First-principles data

| compound | symmetry | case | theory | mean atomic volume [A^3/atom] | experimental value |
|---|---|---|---|---|---|
| perovskite RbCaH₃ | - | +1.6% isotropic strain within the (001) plane | DFT-r2SCAN | 18.9 | unstrained RbCaH3 (Pm-3m): volume 18.80 Å³/atom (diffraction) |
| CaNbO2 | R-3m | - | PET-OMat-S (machine-learned potential) | 12.0 | - |
| O5 Sc2 Sr2 | P4/mmm, No. 123 | - | SCAN+rVV10 | 14.4 | - |
| C1 Si1 Ti3 | Cmcm, No. 63 | - | SevenNet-l3i5 (machine-learned potential) | 13.6 | - |
| Na2 O6 Se1 Zr1 | R3̄, No. 148 | +2% isotropic strain within the (0001) plane | PET-OMat-S (machine-learned potential) | 11.7 | - |
| Cu1 Gd1 In1 | P6̄2m, No. 189 | - | DFT-PBEsol | 20.7 | - |
| ordered BaZr₀.₇₅Ti₀.₂₅O₃ | P4/mmm, No. 123 | pressurized to 6 GPa | DFT-r2SCAN | 13.9 | - |
| ordered Ta₀.₂₅Nb₀.₇₅As | P2₁/m, No. 11 | pressurized to 3 GPa | PET-OMat-S (machine-learned potential) | 18.1 | - |
| Co1 O6 Sr2 V1 | Fm3̄m, No. 225 | - | DFT-r2SCAN | 10.9 | - |
| Ga2 Se2 Te1 | I4₁md, No. 109 | - | MACE-MPA-0 (machine-learned potential) | 30.0 | volume 28.26 Å³/atom (diffraction) |
| Co3Cu | P-6m2 | - | DFT-PBEsol | 10.6 | - |
| Se1 Sn3 Te2 | P3m1, No. 156 | ordered, space group P3m1, 33% unlike pairs | DFT-PBEsol | 29.2 | - |
| CuAgGa4As2Te4 | C222 | at 4 GPa | DFT-r2SCAN | 25.2 | - |
| B2 RhAl | - | - | PET-MAD-S 1.6 (machine-learned potential) | 13.2 | - |
| ordered Cd₀.₈₇₅Zn₀.₁₂₅Se₀.₁₂₅Te₀.₈₇₅ | R3m, No. 160 | -1% isotropic strain within the (0001) plane | MACE-MPA-0 (machine-learned potential) | 34.6 | - |
| Hg1 Li2 Se4 Si1 | Ama2, No. 40 | - | PET-OMAD-S (machine-learned potential) | 23.9 | - |